Simulation summary

1T-PtS2 by hybrid DFT (HSE06) -> calculated least direct gap 1.62 eV, calculated band gap with spin-orbit coupling 1.30 eV; vs experiment: band gap = 0.7 eV (powder, quoted from Hulliger)
InAl4Sb5 [Imm2] by a photovoltaic cell's simulation (drift-diffusion, with HSE06's gap and AMSET on r²SCAN's bands) -> cell efficiency in sunlight 9.3 %, fill factor in sunlight 77 %, short-circuit current per watt in sunlight 166 mA/W, open-circuit voltage in sunlight 0.72 V
Cs2GeSe3 [C2/m] by derived from the RPA on the volume (on r²SCAN's orbitals) -> density by the RPA 4.30 g/cm³; vs experiment: Cs2GeSe3 (monoclinic): density = 4.248 g/cm³ (X-ray density)
MgTeO4 [P21/c] by DFT (r2SCAN) -> volume 11.2 Å³/atom
LiCaN [Pnma] by derived from r²SCAN and from AFQMC on cohesion (with the RPA's size correction) -> cohesive energy by AFQMC per volume 0.2474 eV/Å³
AlP3O9 [Cc] by r²SCAN+rVV10 -> density 2.94 g/cm³, energy above competing phases 10 meV/atom, cohesive energy 5.64 eV/atom; vs experiment: AlP3O9 (phase not stated): density = 2.779 g/cm³ (298 K, tetragonal)
YV2Ga4 [I4/mmm] by DFT (r2SCAN) -> net magnetic moment 0.00 μB/atom
Nb3AlC2 [P63/mmc] by DFT (r2SCAN) -> density 6.79 g/cm³, energy above competing phases -1 meV/atom, cohesive energy 6.99 eV/atom, states at Fermi level 0.24 per eV per atom